Within HSE06@PBE, antifluorite Rb2Se in Fm-3m (-1.5% biaxial strain in the (001) plane) is found to have a computed band gap of 2.66 eV.
xenotime-type LuAsO4 was studied in PBE0, where its computed band gap equals 6.39 eV.
FeAs2 in Pnnm, orthorhombic (pressure: 10 GPa) was studied in DFT-HSE06, where its computed band gap equals 1.27 eV. Experimentally, FeAs2 (marcasite, Pnnm) at ambient pressure has a band gap of 0.2 eV.
Within DFT-PBEsol, pyrite FeS2 in Pa-3 is found to have a computed band gap of 0.29 eV.
Within PBE0@PBE, ordered LiI0.75Br0.25 in Pm-3m, cubic is found to have a computed band gap of 5.90 eV.
Within DFT-r2SCAN, CaC2-I in I4/mmm, tetragonal is found to have a computed band gap of 1.67 eV.
Within HSE06@PBE, antifluorite Na2Se in Fm-3m, cubic (pressure: 2 GPa) is found to have a computed band gap of 3.18 eV.
Within GW (G0W0 from PBE), rock-salt PbSe in Fm-3m (+0.75% biaxial strain in the (001) plane) is found to have a computed band gap of 0.65 eV. Experiment gives unstrained PbSe (Fm-3m) a band gap of 0.27 eV (powder, diffuse reflectance).
Au2Bi in Fd-3m (at 6 GPa) was studied in r2SCAN+D3(BJ), where its computed band gap equals 0.00 eV. In the lab, Au2Bi (Fd-3m) at ambient pressure shows a band gap of 0 eV (a metal, no gap).
β1-Cu3Al in Fm-3m, cubic was studied in AM05, where its computed band gap equals 0.00 eV.
B2 MgAu in Pm-3m, cubic (-0.8% strain applied along the [001] axis) was studied in DFT-PBEsol, where its computed band gap equals 0.00 eV.
Within DFT-HSE06, ScYGaN3 in P3m1, trigonal (with the lattice vectors of ScInGaN3) is found to have a computed band gap of 1.74 eV.
TiSi3C4 in P-4m2 (-1% biaxial strain in the (001) plane) was studied in DFT-PBEsol, where its computed band gap equals 0.94 eV.
Within DFT-HSE06, zinc-blende CdSe in F-43m is found to have a computed band gap of 1.59 eV. Experiment gives it a band gap of 1.7 eV (sphalerite, 300 K, direct).
Within DFT-r2SCAN, ScInN2 in P-4m2 (+2.4% uniaxial strain along [001], other dimensions held) is found to have a computed band gap of 1.56 eV.
Within SCAN, ordered In0.5Al0.5N in R3m, rhombohedral is found to have a computed band gap of 1.21 eV. In the lab, In0.5Al0.5N (alloy, wurtzite, P63mc) shows an optical gap of 2.56 eV (film, sputtered on sapphire, degenerate n-type 10^20-10^21 cm-3, Burstein-Moss shifted).
Within PBE0, fluorite CeO2 (pressure: 2.5 GPa) is found to have a computed band gap of 4.40 eV. Experimentally, CeO2 (cubic, Fm-3m) at ambient pressure has a band gap of 3.2 eV.
Within DFT-HSE06, ScAuO2 in P63/mmc, hexagonal (with the lattice vectors of ScAgO2) is found to have a computed band gap of 2.94 eV.
KAs4O6I in P6/mmm, hexagonal was studied in HSE06@PBE, where its computed band gap equals 3.51 eV.
PtCuAl3 in P3m1, trigonal was studied in DFT-PBE, where its computed band gap equals 0.00 eV.
Within HSE06@PBE, Ga2AlAs3 in I-4m2, tetragonal (with the lattice vectors of Ga2AlP3) is found to have a computed band gap of 1.83 eV.
AlB2N2P in P3m1 was studied in LAK, where its computed band gap equals 0.80 eV.
Within PBE0, diamond (C) (under biaxial strain of +0.8% in the (001) plane) is found to have a computed band gap of 5.79 eV. Measurements on unstrained C (diamond, Fd-3m) find a band gap of 5.48 eV (0 K).
Within GW (G0W0 from PBEsol), zinc blende GaP (pressure: 1 GPa) is found to have a computed band gap of 2.03 eV. Experimentally, GaP (F-43m) has a band gap of 2.25 eV (p-type).
Within HSE06@PBE, KBrO3 in R3m, rhombohedral is found to have a computed band gap of 4.86 eV.
ZrSiC2 in P3m1, trigonal (-4.5% (0001) biaxial strain, out-of-plane dimension fixed) was studied in DFT-PBEsol, where its computed band gap equals 0.21 eV.
Within DFT-PBE, BaCu2Se2 in I4/mmm, tetragonal (under biaxial strain of -0.5% in the (001) plane) is found to have a computed band gap of 0.47 eV. In the lab, unstrained BaCu2Se2 (Pnma) shows a band gap of 1.63 eV (diffuse reflectance).
Within GW (G0W0 from PBE), rock salt NaCl in Fm-3m, cubic is found to have a computed band gap of 8.06 eV. Experiment gives it a band gap of 8.4 eV (rocksalt, 80 K, direct, Γ15(3/2)-Γ1 interband threshold, optical absorption).
ScCuS2 in P3m1, trigonal was studied in DFT-r2SCAN, where its computed band gap equals 1.11 eV. Experiment gives ScCuS2 (P3m1) a band gap of 2.05 eV (powder, diffuse reflection spectroscopy).
W2NbCN2 in P3m1 was studied in optB86b-vdW, where its computed band gap equals 0.00 eV.
Within DFT-r2SCAN, Mg3In in P63/mmc, hexagonal is found to have a computed band gap of 0.00 eV. Experimentally, Mg3In (AuCu3 type, Pm-3m) has a band gap of 0 eV (a metal, no gap).
Within PBEsol+D3(BJ), vacancy-ordered double perovskite Rb2SnCl6 (pressure: 0.5 GPa) is found to have a computed band gap of 2.36 eV. As measured, Rb2SnCl6 (Fm-3m) at ambient pressure has an optical gap of 4.42 eV (powder, diffuse reflectance).